- AtBiS (P2₁/m), +3% uniaxial strain along [100]: rVV10 volume 37.1 Å³ per atom
- AlGaS₂Se (Cm): PBEsol volume 22.4 Å³ per atom
- AgCu₂ (I4/mcm): PBEsol volume 14.6 Å³ per atom
- H₄SY₂ (R-3m): HSE06 volume 11.8 Å³ per atom
- Hf2CrMn3 (R-3m), +1.5% uniaxial strain along [1-100]: MACE-MPA-0 (machine-learned potential) volume 14.6 Å³ per atom
- HfPt₂S₅Se (P3m1): rVV10 volume 20.9 Å³ per atom
- ordered Ge₀.₇₅Sn₀.₂₅O₂ (Pmmm): rigid-ion Morse (force field) volume 10.0 Å³ per atom
- ordered Ga₀.₅Al₀.₅P (P3m1): PET-OMAD-S (machine-learned potential) volume 20.3 Å³ per atom
- RbSnSb (R3m): PBEsol volume 38.1 Å³ per atom
- BaZnO2 (P3121): r2SCAN volume 16.8 Å³ per atom [experiment: volume 17.00 Å³/atom (diffraction)]
- 6H-zinc(II) sulfide (P6₃mc), at 4.5 GPa: PBEsol volume 18.3 Å³ per atom [experiment: ZnS (10-layer polytype, P63mc) at ambient pressure: volume 19.76 Å³/atom (diffraction)]
- BeCdO₂ (I-42d), at 6 GPa: r2SCAN+D3(BJ)-ATM volume 9.9 Å³ per atom
- MoGeSi (Fdd2): PBEsol volume 14.0 Å³ per atom
- RhSn2 (Fm-3m): LAK volume 22.3 Å³ per atom [experiment: RhSn2 (I4/mcm): volume 19.37 Å³/atom (diffraction)]
- Ni3InAl2 (P4/mmm): SCAN+rVV10 volume 12.6 Å³ per atom
- NOP (I2₁2₁2₁), -1.6% uniaxial strain along [100]: PET-OMat-S (machine-learned potential) volume 12.8 Å³ per atom
- BInPSb (R3m): r2SCAN volume 21.6 Å³ per atom
- Ag₆InSn (Fm-3m): PBEsol volume 17.9 Å³ per atom
- C15 TaV2 (Fd-3m): PET-OMat-S (machine-learned potential) volume 15.1 Å³ per atom [experiment: volume 15.29 Å³/atom (diffraction)]
- Ga2O3 (Pbcn), +2% biaxial strain in the (100) plane: r2SCAN volume 9.6 Å³ per atom [experiment: unstrained Ga2O3 (C2/m): volume 10.44 Å³/atom (273 K, diffraction)]
- PdZn₂ (Fm-3m): r2SCAN-L volume 17.4 Å³ per atom
- MgBePb2P4 (I-4): MS1 volume 23.6 Å³ per atom
- IrLaSi₃ (I4mm): PBEsol volume 17.8 Å³ per atom [experiment: volume 18.04 Å³/atom (diffraction)]
- PSr (C2/m): HSE06 volume 31.7 Å³ per atom [experiment: PSr (P-62m): volume 28.14 Å³/atom (diffraction)]